GeBiSbTe4, 2D form; r²SCAN+rVV10 (remark: doubtful); electron affinity 4.88 eV
ordered W0.25Mo0.75Te2 [Pmm2, No. 25]; HSE06@PBE; theoretical band gap 1.12 eV
Y3Si6N11 [P4bm, No. 100], (001) biaxial strain, ε = +1.5%; DFT (PBEsol); volume 12.1 Å³/atom
rock-salt SnTe [Fm-3m, No. 225]; DFT (PBEsol); volume 30.9 Å³/atom; vs expt.: volume 31.55 Å³/atom (diffraction)
In6AlP4As3 [R3m, No. 160]; r2SCAN meta-GGA; mean electron mass 0.06 m_e
In2Ga2P3Sb [Amm2, No. 38], (010) biaxial strain, ε = +2%; DFT (PBEsol); volume 25.4 Å³/atom
Na2CoGaO4 (sodium cobalt gallium oxide) [C2/m, No. 12]; DFT (PBEsol) (remark: without LO-TO splitting); top optical phonon 566 cm-1
Ru [Fm-3m]; r2SCAN meta-GGA; density of states within about 0.4 eV of the Fermi level 1.038 states/eV per atom; highest zone-centre vibration of the computed cell 141.0 cm⁻¹
PtS2, sheet; HSE06 hybrid DFT; ionization energy 7.03 eV
Ru2CoNiGe4 (ruthenium cobalt nickel germanide) [R-3m, No. 166]; DFT (PBEsol); density of states within about 0.2 eV of the Fermi level 0.783 states/eV per atom
V2O5 (vanadium oxide) [I4/mmm, No. 139]; DFT (PBEsol); volume 15.3 Å³/atom; vs expt.: V2O5 (Pmmn): volume 12.80 Å³/atom (292 K, diffraction)
In2AlSbAs2 [Imm2, No. 44]; DFT (PBE); shear modulus (Hill average) 26.33 GPa; Young's modulus (Hill average) 66.90 GPa